First-principles data

crystal	space group	system	measured	functional	remark	atomic volume [Å3/atom]
cubic antiperovskite Mg3NAs	-	-	-	LDA	-	14.6
Ba3In2O6	I4/mmm	-2% biaxial strain in the (110) plane	unstrained Ba3In2O6 (I4/mmm): volume = 17.29 Å³/atom (diffraction)	MACE-MPA-0 (machine-learned potential)	-	17.6
Mg4IrCu	I422	at 7.5 GPa	-	PET-OMAD-S (machine-learned potential)	-	16.3
Zn3CdAs4O14	P1	-	-	HSE06	-	12.5
SrPd2Zn	R-3m	-	-	MACE-MPA-0 (machine-learned potential)	-	22.3
CsCl-type FeSi	-	+2% biaxial strain in the (110) plane	-	HSE06	-	10.2
AlSiO3	P-31m	-	-	PBEsol	-	11.4
CdZn4Se4Te	Cm	-	-	PBEsol	-	24.5
Be3MgS2Se2	R3m	-	-	r²SCAN	-	17.8
SrZnAsH	P3m1	-	-	r²SCAN	-	18.6
NbOCl2Br	C2/m	-	-	HSE06+D3(BJ)	-	23.3
Ge4AsP3	I4mm	-	-	LDA	-	17.8
Sc3GaN4	I4/mmm	-	-	PBEsol	-	10.8
ZrMoPt4	Pmmm	-	-	HISS	-	15.7
W2OF8	C2/m	+1.2% biaxial strain in the (001) plane	-	LDA	-	14.0
Li2AgCu2	I4/mmm	-	-	PBEsol	-	13.0
InGa4AlP6	P3m1	-	-	PBEsol	-	21.0
TaW5	Cmmm	-	-	HSE06	-	16.1
Cd2ZnSSe2	Imm2	-	-	r²SCAN	-	25.4
BaSrAuGa	R3m	-	-	HSE06	-	38.8
NaLiCdO2	C2/m	+2.25% biaxial strain in the (001) plane	-	PBEsol	-	13.3
A15 Mo3Si	Pm-3n	-	volume = 14.58 Å³/atom (diffraction)	SevenNet-0 (machine-learned potential)	-	14.9
SrCdAsI	R-3m	+1% biaxial strain in the (0001) plane	-	r²SCAN+D3(BJ)	-	32.7
Pd3Ni3Cu2AuIn3	P-1	-	-	SevenNet-0 (machine-learned potential)	doubtful: it relaxed to a cell whose proportions differ from the given one's by over 8%	15.1